Simulation summary

Mg₂Zn₃STe₄ [R3m, rhombohedral], +1.5% biaxial strain in the (11-20) plane, other dimensions held | DFT-r2SCAN (remark: without LO-TO splitting) | maximum zone-center phonon frequency (no LO-TO splitting): 345 cm-1
Ba₂AgAu₄Bi₃ [P-4m2, tetragonal] | DFT-r2SCAN (remark: without LO-TO splitting) | maximum zone-center phonon frequency (no LO-TO splitting): 123 cm-1
SrLa₂S₂F₄ [I4/mmm, tetragonal], +0.5% biaxial strain in the (001) plane | DFT-r2SCAN (remark: without LO-TO splitting) | maximum zone-center phonon frequency (no LO-TO splitting): 378 cm-1
Sr₂HfAlO₆ [Fm-3m, cubic] | DFT-PBEsol (remark: without LO-TO splitting) | maximum zone-center phonon frequency (no LO-TO splitting): 798 cm-1
BiBr3 [C2/m] | r2SCAN+rVV10 (remark: without LO-TO splitting) | maximum zone-center phonon frequency (no LO-TO splitting): 168 cm-1
Hf4ZnInN2 [P-6m2] | DFT-PBEsol (remark: without LO-TO splitting) | maximum zone-center phonon frequency (no LO-TO splitting): 550 cm-1
Cu₂HgPbS₂Se₂ [Fmm2, orthorhombic] | DFT-r2SCAN (remark: without LO-TO splitting) | maximum zone-center phonon frequency (no LO-TO splitting): 272 cm-1
Cu₃NiAl₈ [Pm-3m, cubic] | DFT-PBEsol (remark: without LO-TO splitting) | maximum zone-center phonon frequency (no LO-TO splitting): 334 cm-1
NiAlSb [F-43m, cubic] | SG4 (remark: without LO-TO splitting) | maximum zone-center phonon frequency (no LO-TO splitting): 250 cm-1
ScTi3N4 [Cmmm] | DFT-PBEsol (remark: without LO-TO splitting) | maximum zone-center phonon frequency (no LO-TO splitting): 650 cm-1
NaCl-type CdS, +4.5% uniaxial strain along [001], other dimensions held | PBEsol+D3(BJ) (remark: without LO-TO splitting) | maximum zone-center phonon frequency (no LO-TO splitting): 170 cm-1; vs observed: CdS (F-43m): highest zone-centre phonon 246 cm⁻¹ (film, 4.1 nm, 100 K, in situ resonant Raman)
HfZr₃Pd₂ [P4mm, tetragonal] | DFT-PBEsol (remark: without LO-TO splitting) | maximum zone-center phonon frequency (no LO-TO splitting): 222 cm-1
SrNi₂B₂N [I4/mmm, tetragonal] | SevenNet-0 (machine-learned potential) (remark: without LO-TO splitting) | maximum zone-center phonon frequency (no LO-TO splitting): 842 cm-1
InAl₃AsSb₃ [Cm, monoclinic], +3% biaxial strain in the (001) plane | SevenNet-0 (machine-learned potential) (remark: without LO-TO splitting) | maximum zone-center phonon frequency (no LO-TO splitting): 280 cm-1
TiIr₂Al [Fm-3m, cubic], on the lattice of TiCo2Al | DFT-r2SCAN (remark: without LO-TO splitting) | maximum zone-center phonon frequency (no LO-TO splitting): 411 cm-1
SrPd2GeP [I4mm] | PET-OMAD-S (machine-learned potential) (remark: without LO-TO splitting) | maximum zone-center phonon frequency (no LO-TO splitting): 267 cm-1
Ta₂Nb [I4/mmm, tetragonal] | BEEF-vdW (remark: without LO-TO splitting) | maximum zone-center phonon frequency (no LO-TO splitting): 178 cm-1
BaCuBSe₃ [C2/m, monoclinic], at 6 GPa | DFT-PBEsol (remark: without LO-TO splitting) | maximum zone-center phonon frequency (no LO-TO splitting): 744 cm-1
TiPtGe [P-62m, hexagonal] | DFT-PBEsol (remark: without LO-TO splitting) | maximum zone-center phonon frequency (no LO-TO splitting): 274 cm-1
ScInSe₂ [P6₃/mmc, hexagonal], +2% biaxial strain in the (0001) plane, other dimensions held | PET-OMat-S (machine-learned potential) (remark: without LO-TO splitting) | maximum zone-center phonon frequency (no LO-TO splitting): 266 cm-1
LuCoPO [P4/nmm] | DFT-r2SCAN (remark: without LO-TO splitting) | maximum zone-center phonon frequency (no LO-TO splitting): 574 cm-1
SrAl₂C₂ [P-3m1, trigonal] | PET-MAD-S 1.6 (machine-learned potential) (remark: without LO-TO splitting) | maximum zone-center phonon frequency (no LO-TO splitting): 588 cm-1
ZrCo2As2 [I4/mmm] | DFT-PBEsol (remark: without LO-TO splitting) | maximum zone-center phonon frequency (no LO-TO splitting): 330 cm-1
HfSnSi2CGe3 [Cm] | DFT-PBEsol (remark: without LO-TO splitting) | maximum zone-center phonon frequency (no LO-TO splitting): 705 cm-1